Simulation summary

We ran TASK on BaMg2SSe2 (Imm2, orthorhombic) and found that its calculated band gap is 3.14 eV. When Cu2PS4 (I-42m, tetragonal) is calculated with HSE06, the calculated band gap is 0.00 eV. We ran MN12-SX on ordered GaP0.25As0.75 (P-4m2, tetragonal) and found that its calculated band gap is 1.56 eV. Experiment gives GaP0.25As0.75 (alloy, F-43m) a band gap of 1.72 eV (film, photoluminescence). When chalcopyrite copper aluminum selenide is calculated with PBE0, the calculated band gap is 2.95 eV. In the lab, CuAlSe2 (I-42d) shows a band gap of 2.7 eV (chalcopyrite, direct).